Simulation summary

formula & symmetry & case & measured & theory & remark & result \\
\hline
tetragonal Si$_{3}$CGe$_{2}$ & I$\bar{4}$m2 & neutral C vacancy defect (VC), 30-atom cell & - & GFN1-xTB (tight binding) & - & electronic DOS in a window of about ±0.4 eV centered on the Fermi energy 0.256 states/eV per atom \\
orthorhombic NbNi$_{3}$ & Pmmn & Ta-for-Nb substitution (TaNb), 1 in 8 & - & optB88-vdW & - & electronic DOS in a window of about ±0.4 eV centered on the Fermi energy 0.651 states/eV per atom \\
hexagonal NbSnS$_{2}$ & P6$_{3}$/mmc & O-for-S substitution (OS), 25% O & - & r2SCAN & - & electronic DOS in a window of about ±0.4 eV centered on the Fermi energy 0.292 states/eV per atom \\
monoclinic AgAl$_{6}$ & C2/m & Pb-for-Al substitution (PbAl) (next to 2 Ag and 10 Al), 4.17% Pb & - & PBEsol & - & electronic DOS in a window of about ±0.4 eV centered on the Fermi energy 0.379 states/eV per atom \\
monoclinic TiHf$_{3}$NbC$_{5}$ & Cm & - & - & SCAN & - & electronic DOS in a window of about ±0.4 eV centered on the Fermi energy 0.202 states/eV per atom \\
hexagonal zirconium monotelluride & P$\bar{6}$m2 & - & - & r2SCAN & - & electronic DOS in a window of about ±0.4 eV centered on the Fermi energy 0.231 states/eV per atom \\
monoclinic WMo$_{2}$ & C2/m & - & - & LDA & - & electronic DOS in a window of about ±0.4 eV centered on the Fermi energy 0.589 states/eV per atom \\
Heusler TiCo2Sn & Fm-3m & - & ordered moment = 1.03 μB (for Co, Moment per Co) & PBEsol & - & electronic DOS in a window of about ±0.4 eV centered on the Fermi energy 0.525 states/eV per atom; spin polarisation near the Fermi level 11.79 %; largest single-site spin moment (m$_{max}$) 1.011 Bohr magnetons \\
SnSi2CGe2 & Imm2 & neutral Ge-on-Sn antisite, 30-atom cell & - & PBE & - & electronic DOS in a window of about ±0.4 eV centered on the Fermi energy 0.217 states/eV per atom \\
GeSi3C3Sn & P3m1 & - & - & PBEsol & - & electronic DOS in a window of about ±0.4 eV centered on the Fermi energy 0.185 states/eV per atom \\
orthorhombic Ru$_{5}$Pt & Pmmn & Ni-for-Ru substitution (NiRu) (next to 1 Pt and 11 Ru), 5% Ni & - & optB88-vdW & - & electronic DOS in a window of about ±0.4 eV centered on the Fermi energy 1.021 states/eV per atom \\
tetragonal Y$_{2}$PCl$_{3}$ & P4/mmm & Ge-for-P substitution (GeP), 1 in 4 & - & r2SCAN & doubtful & electronic DOS in a window of about ±0.4 eV centered on the Fermi energy 0.160 states/eV per atom \\
cubic LiPdAl$_{2}$ & Fm$\bar{3}$m & Ag-for-Li substitution (AgLi), 1 in 8 & - & rSCAN & - & electronic DOS in a window of about ±0.4 eV centered on the Fermi energy 0.204 states/eV per atom \\
monoclinic MoTa$_{2}$VO$_{8}$ & Cm & - & - & PBE & - & electronic DOS in a window of about ±0.4 eV centered on the Fermi energy 0.300 states/eV per atom; spin polarisation near the Fermi level -0.39 %; largest single-site spin moment (m$_{max}$) 1.528 Bohr magnetons \\
cubic Hf$_{4}$CN$_{3}$ & Pm$\bar{3}$m & - & - & WC & - & electronic DOS in a window of about ±0.4 eV centered on the Fermi energy 0.264 states/eV per atom \\
trigonal HfWN & P31m & neutral N vacancy defect (VN) (site 1 of 2), 27-atom cell & - & LDA & - & electronic DOS in a window of about ±0.4 eV centered on the Fermi energy 0.418 states/eV per atom \\
W2TiSnS8 & C2/m & - & - & PBEsol & - & electronic DOS in a window of about ±0.4 eV centered on the Fermi energy 0.403 states/eV per atom \\
TaNb3N4 & C2 & neutral Nb-on-Ta antisite, 32-atom cell & - & PBEsol & - & electronic DOS in a window of about ±0.4 eV centered on the Fermi energy 0.114 states/eV per atom \\
tetragonal YSc$_{4}$N$_{5}$ & I4/mmm & - & - & LDA & - & electronic DOS in a window of about ±0.4 eV centered on the Fermi energy 0.043 states/eV per atom \\
monoclinic ordered Hf$_{0.2}$Zr$_{0.4}$Ti$_{0.4}$N & Cm & - & - & r²SCAN+D3(BJ)-ATM & - & electronic DOS in a window of about ±0.4 eV centered on the Fermi energy 0.366 states/eV per atom \\
monoclinic ordered W$_{0.75}$Mo$_{0.25}$Te$_{2}$ & Pm & - & - & PBE+D3(BJ) & - & electronic DOS in a window of about ±0.4 eV centered on the Fermi energy 0.309 states/eV per atom \\
cubic Si$_{4}$Ge$_{3}$C & P$\bar{4}$3m & neutral Ge vacancy defect (VGe), 32-atom cell & - & RPBE & - & electronic DOS in a window of about ±0.4 eV centered on the Fermi energy 0.238 states/eV per atom \\
Ni3Al5 & C2/m & - & - & LDA & - & electronic DOS in a window of about ±0.4 eV centered on the Fermi energy 0.404 states/eV per atom \\
rhombohedral ordered Hf$_{0.5}$Ti$_{0.5}$NbSi$_{2}$ & R3m & neutral Nb vacancy defect (VNb) (site 1 of 2), 32-atom cell & - & LAK & - & electronic DOS in a window of about ±0.4 eV centered on the Fermi energy 0.450 states/eV per atom \\
orthorhombic NbTi$_{3}$O$_{8}$ & Cmmm & - & - & rSCAN & - & electronic DOS in a window of about ±0.4 eV centered on the Fermi energy 0.362 states/eV per atom \\
cubic Ti$_{4}$Co$_{7}$Ge$_{6}$ & Im$\bar{3}$m & Pt-for-Co substitution (PtCo) (6-fold site), 1 in 14 & - & PBEsol & doubtful & electronic DOS in a window of about ±0.4 eV centered on the Fermi energy 0.647 states/eV per atom \\
Zr2Ti3N5 & R-3m & - & - & SCAN & - & electronic DOS in a window of about ±0.4 eV centered on the Fermi energy 0.371 states/eV per atom \\
monoclinic Si$_{4}$C & Cm & - & - & PBEsol & - & electronic DOS in a window of about ±0.4 eV centered on the Fermi energy 0.158 states/eV per atom \\
Ti8C5 & R-3m & - & - & r2SCAN & - & electronic DOS in a window of about ±0.4 eV centered on the Fermi energy 0.465 states/eV per atom \\
HfZr5N4 & Pm & - & - & rSCAN & - & electronic DOS in a window of about ±0.4 eV centered on the Fermi energy 0.419 states/eV per atom \\
RuPtCoAl3 & P4mm & Cu substituting for Ru, 1 in 4 & - & PBEsol & - & electronic DOS in a window of about ±0.4 eV centered on the Fermi energy 0.390 states/eV per atom; largest single-site spin moment (m$_{max}$) 0.545 Bohr magnetons \\
cubic titanium(III) phosphide & Fm$\bar{3}$m & - & - & PBEsol & - & electronic DOS in a window of about ±0.4 eV centered on the Fermi energy 0.629 states/eV per atom \\